Calculated properties

Task: estimate the DFT-r2SCAN result for Sc4Al2O9 (space group P21/c).
Answer: compression modulus 155 GPa

Q: What does diffusion Monte Carlo on cohesion (with LDA's fixed nodes, against r2SCAN+rVV10) give for K4ZrTe4 (space group P42/nmc)?
A: The ΔE_coh (DMC − DFT) is -0.06 eV atom⁻¹.

Task: estimate the r2SCAN (on a learned potential's structures, which DFT didn't relax again where its forces were small, with any size correction from that potential's own relaxations) result for Ca2NH (space group R-3m) (ion: H, by: vacancy, directions: 1).
Answer: Em(V_H) along the lowest-barrier path 0.67 eV

Q: What does optB86b-vdW give for BaCu6As2 (space group P4/mmm)?
A: The magnetic moment is 0.00 μB per atom.

Q: What does r2SCAN+DMFT at 600 K give for Mg5VO6 (space group C2/m)?
A: The magnetic-ion PDOS normalized to the total DOS at the poorer DMFT gap edge (0 when the gap is absent or determined by a wide band) is 53 %.

Q: What does r2SCAN+U give for Li2W2O7 (space group P-1)?
A: The mean atomic volume is 12.4 A^3/atom.
Experiment gives it a volume of 12.26 Å³/atom (diffraction).

Task: estimate the DFT-r2SCAN result for SrAu2Cd5 (space group Immm).
Answer: mean atomic volume 23.6 A^3/atom

Task: estimate the DFT-r2SCAN result for HgIn2Te2(001) (space group P21/m) (alternative termination).
Answer: E_surf 0.23 J m-2